Simulation summary

With PBE, we obtain for Pb3Sn2S4Se (#8) a volume of 26.9 Å^3/atom. With r2SCAN, we obtain for InBP2 (#164) a N(E) within ~0.2 eV of EF of 0.323 states/eV per atom. Calculations on Cs4Au6S5 (P31m) (at 1 GPa) with r2SCAN yield a hole eff. mass (directional harmonic avg.) of 2.388 m_0. Calculations on Ru3CoAl6 (#156) (+1% uniaxial strain along [1-100]) with r2SCAN yield a N(E) within ~0.2 eV of EF of 0.488 states/eV per atom. With LDA, we obtain for Zr4CoIr3Sb4 (#215) an enthalpy of formation of -0.87 eV/atom. Calculations on ordered In1.5Al0.5O3 (#8) with PBE yield a calculated Eg of 1.16 eV. Calculations on TiAs (#194) (-1% biaxial strain in the (0001) plane) with PBE yield a N(E) within ~0.2 eV of EF of 0.453 states/eV per atom, an E_strain of 2.037 meV/atom and a mean in-plane stress σ∥ (positive = tensile) of -1.777 GPa. Calculations on Ba3HfTi2O9 (Cm) (-1.5% biaxial strain in the (001) plane) with PBEsol yield a calculated minimum direct energy gap of 2.214 eV. Calculations on MnS (#166) with PBE+U yield a calculated Eg of 2.16 eV. Calculations on rock-salt TiN (Fm-3m) with LDA yield a volume of 9.1 Å^3/atom. When TiN (Fm-3m) is measured, the volume is 9.51 Å³/atom (diffraction). With PW91, we obtain for VSn2 (P6422) a net magnetic moment μ of 0.26 Bohr magnetons per atom. Calculations on CsAg3S2 (#12) with PBEsol yield a lowest q = 0 optical phonon frequency ν_opt (minus sign if imaginary) of 37.16 cm-1. With PBEsol, we obtain for fcc Ni an elastic Debye temperature θD of 512.5 K. In experiments on it, the Debye temperature is 375 K (coarse-grained). Calculations on Pd6Ge2Si (P-6) (+1% biaxial strain in the (0001) plane) with PBEsol yield a N(E) within ~0.2 eV of EF of 0.210 states/eV per atom. With PBE, we obtain for Cs4HFBr2 (#65) (-3.6% biaxial strain in the (010) plane, other dimensions held) a calculated Eg of 3.41 eV. Calculations on B2 NiMn (#221) (-1.5% uniaxial strain along [111]) with LDA yield a net magnetic moment μ of 2.16 Bohr magnetons per atom.